Calculated properties

| Compound | Symmetry | System | Method | Remark | Calculated minimum vertical band gap [eV] | experiment |
|---|---|---|---|---|---|---|
| neighborite (sodium magnesium trifluoride) | - | (001) facet, 10.7 Å film | r²SCAN+rVV10 | - | 6.827 | - |
| rhombohedral In₂CS(11-20) surface | R3m, #160 | 7.7 Å film | rev-vdW-DF2 | - | 0.624 | - |
| orthorhombic ordered Ba₀.₅Sr₀.₅F₂ | Pmn2₁, #31 | - | HSE06@PBE | - | 8.898 | - |
| trigonal arsenous iodide (AsI₃) | P-31m, #162 | two-dimensional (2D) nanosheet, 1 layer | HSE06+D3(BJ) | doubtful: the k-points may have missed a band edge, or a crossing of bands | 3.005 | - |
| trigonal Cd₂AsI | P3m1, #156 | two-dimensional (2D) nanosheet, 2 layers | HSE | - | 0.586 | - |
| Hf2ZrSSe5 | Cm | - | LDA | - | 0.634 | - |
| NaBiSeTe | R3m | - | LAK | - | 1.937 | - |
| orthorhombic tridymite (SiO2) | C2221 | (110) surface, 13.1 Å film | HSE06@PBE | - | 3.685 | bulk SiO2 (P42/mnm): optical gap = 8.75 eV (single crystal, 290 K, optical absorption threshold) |
| Li3SbO4 | I4/mmm | - | GGA-PBEsol | - | 2.408 | - |
| mercury(II) sulfide (HgS) | - | (110) surface slab, about 10 Å thick, with Te for the outermost S | GGA-PBEsol | doubtful: the gap is so narrow that the bands may be crossed or inverted | 0.140 | - |
| AlBN2 | P3m1 | - | HSE06@PBE | - | 6.455 | - |
| orthorhombic disilver sulfide (Ag₂S) | Cmcm, #63 | (100) facet, 7.0 Å film | r²SCAN | - | 1.544 | bulk Ag2S (P21/c): band gap = 1.0 eV (300 K) |